compound & symmetry & case & theory & remark & result & measured \\
\hline
Na2TaNbO6 & R3 & (0001)-plane biaxial strain: +1% & HSE06@PBE & - & calculated band-gap energy 4.43 eV & - \\
CuPt-ordered In0.5Ga0.5Sb & - & - & PET-OMAD-S (machine-learned potential) & - & GH 22.93 GPa; Young's modulus (Voigt–Reuss–Hill average) 58.54 GPa; energy difference ΔE with respect to the P3m1 phase -3.93 meV/atom; Voigt-Reuss-Hill Poisson ratio ν_VRH 0.277; Vickers hardness (empirical model) 3.462 GPa; polycrystalline longitudinal sound velocity 3.633 km s⁻¹ & - \\
TiNiSi2 & P4/mmm & +0.75% biaxial strain in the (110) plane & DFT-PBEsol & - & a-axis lattice constant 3.775 Å; lattice parameter c 3.523 Å; ρ 5.383 g/cm³; mean distance to the closest neighbouring atom 2.582 Å; smallest first-neighbour distance of silicon 2.582 Å; largest Si–ligand distance in the first coordination shell 2.686 Å & - \\
Cu2InAlO4 & Imm2 & (100)-plane biaxial strain: -0.5% & DFT-PBE & - & a-axis lattice constant 3.114 Å; lattice parameter b 22.90 Å; lattice parameter c 5.455 Å; ρ 5.684 g/cm³; mean distance to the closest neighbouring atom 1.903 Å; smallest first-neighbour distance of aluminum 1.908 Å & - \\
Mo4S7Se & P3m1 & - & PBE+D3(BJ) & - & a-axis lattice constant 3.163 Å; lattice parameter c 24.29 Å; ρ 5.421 g/cm³; mean distance to the closest neighbouring atom 2.410 Å; smallest first-neighbour distance of molybdenum 2.394 Å; largest Mo–ligand distance in the first coordination shell 2.514 Å & - \\
ordered W0.5Mo0.5Te2 & - & free-standing 2D crystal & PET-MAD-S 1.6 (machine-learned potential) & without LO-TO splitting & top zone-centre optical mode 273 1/cm & - \\
HfAl2 & Fd-3m & - & DFT-PBE & - & volume 17.4 A^3/atom & - \\
In4TeSeS2 & P3m1 & - & DFT (LDA) & doubtful: the gap is so narrow that the bands may be crossed or inverted & calculated band-gap energy 0.05 eV & - \\
AlSc2InN4 & P4/mmm & - & DFT-PBEsol & - & K0 209 GPa & - \\
SrCaCu2O4 & I4/mmm & (001)-plane biaxial strain: +1% & PW91 & - & electronic density of states near the Fermi level (within about 0.2 eV) 0.198 states/eV per atom; strain energy 2.732 meV/atom; average in-plane stress (tensile positive) 3.585 GPa & - \\
fluorite TiO2 & Fm-3m & - & PBE+rVV10L & - & volume 9.3 A^3/atom & TiO2 (P42/mnm): volume = 10.40 Å³/atom (diffraction) \\
LuPb2NbO6 & P4/mmm & - & DFT (r2SCAN) & - & ρ 9.005 g/cm³; mean distance to the closest neighbouring atom 2.178 Å; a-axis lattice constant 4.166 Å; lattice parameter c 8.268 Å; average of the 2 shortest interatomic distances from the Nb site 1.925 Å & - \\